Calculated properties

r2SCAN meta-GGA predicts that tetragonal CuSi2P2 (I41/amd, tetragonal) has a volume per atom of 18 Å³/atom.
GGA-PBE gives rhombohedral Ag2YBiS4 (R-3m, rhombohedral) a volume per atom of 22 Å³/atom.
r2SCAN+rVV10 gives CsSnI2Cl (Pnma) a volume per atom of 41 Å³/atom.
r2SCAN meta-GGA gives tetragonal LaPuZn2 (P4/mmm, tetragonal) a volume per atom of 25 Å³/atom.
r2SCAN+rVV10 gives BiMnS2Br (C2/m) a volume per atom of 23 Å³/atom.
r2SCAN+rVV10 gives rhombohedral AlGeSe (R-3m, rhombohedral) a volume per atom of 24 Å³/atom.
r2SCAN meta-GGA predicts that cubic YThPb6 (Fm-3m, cubic) has a volume per atom of 29 Å³/atom.
GGA-PBEsol predicts that hexagonal BaBC7 (P-6m2, hexagonal) has a volume per atom of 13 Å³/atom.
HSE06 hybrid DFT predicts that trigonal RaPb2F6 (P-3m1, trigonal) has a volume per atom of 19 Å³/atom.
r2SCAN+rVV10 predicts that rhombohedral Na3PbSb3Te7 (R3, rhombohedral) has a volume per atom of 32 Å³/atom.
r2SCAN+rVV10 gives monoclinic Te3SeO8 (P21, monoclinic) a volume per atom of 14 Å³/atom. When Te3SeO8 (P-1) is measured, the volume is 14.64 Å³/atom (diffraction).
r2SCAN meta-GGA predicts that cubic KBa3Bi4O12 (Im-3m, cubic) has a volume per atom of 16 Å³/atom.
r2SCAN+rVV10 predicts that tetragonal KCaSb (P4/nmm, tetragonal) has a volume per atom of 38 Å³/atom.
r2SCAN meta-GGA predicts that trigonal Li2Pd3Cu (P-3m1, trigonal) has a volume per atom of 14 Å³/atom.
DFT-LDA predicts that Nb2Te (P4/mmm) has a volume per atom of 21 Å³/atom.
r2SCAN meta-GGA gives tetragonal Zr2NiSi2 (I4/mmm, tetragonal) a volume per atom of 17 Å³/atom.
r2SCAN+rVV10 gives rhombohedral In2ICl (R-3m, rhombohedral) a volume per atom of 33 Å³/atom.
r2SCAN+rVV10 predicts that rhombohedral NaInSe2 (R-3m, rhombohedral) has a volume per atom of 24 Å³/atom. Experimentally, it has a volume of 23.79 Å³/atom (diffraction).
r2SCAN+rVV10 gives tetragonal LaCo2B2 (I4/mmm, tetragonal) a volume per atom of 13 Å³/atom.
r2SCAN meta-GGA predicts that hexagonal BaSrBe2Si2 (P-6m2, hexagonal) has a volume per atom of 23 Å³/atom.
r2SCAN+rVV10 predicts that tetragonal ThSbAs (P4/nmm, tetragonal) has a volume per atom of 26 Å³/atom.
GGA-PBE predicts that tetragonal KHf2N3 (I4/mmm, tetragonal) has a volume per atom of 16 Å³/atom.
r2SCAN meta-GGA predicts that rhombohedral NaLiNb2O6 (R3, rhombohedral) has a volume per atom of 11 Å³/atom.
r2SCAN meta-GGA gives cubic TiVRe2 (Fm-3m, cubic) a volume per atom of 14 Å³/atom.
r2SCAN+rVV10 predicts that monoclinic HfMoSe4 (Pm, monoclinic) has a volume per atom of 22 Å³/atom.
GGA-PBEsol gives hexagonal LiNi2Sn3 (P-6m2, hexagonal) a volume per atom of 18 Å³/atom.
r2SCAN meta-GGA gives monoclinic AgTe2 (C2/m, monoclinic) a volume per atom of 28 Å³/atom.
r2SCAN meta-GGA predicts that orthorhombic Zr4Ga3Ge (Pmm2, orthorhombic) has a volume per atom of 19 Å³/atom.
r2SCAN meta-GGA gives hexagonal Zr4Re3 (P6/mmm, hexagonal) a volume per atom of 19 Å³/atom.
GGA-PBEsol predicts that tetragonal TiHg (P4/nmm, tetragonal) has a volume per atom of 18 Å³/atom. Experimentally, TiHg (P4/mmm) has a volume of 18.29 Å³/atom (diffraction).
r2SCAN meta-GGA predicts that tetragonal La2NiN2 (I4/mmm, tetragonal) has a volume per atom of 17 Å³/atom.
r2SCAN meta-GGA predicts that tetragonal Li2V8Au3H7 (I-4m2, tetragonal) has a volume per atom of 10 Å³/atom.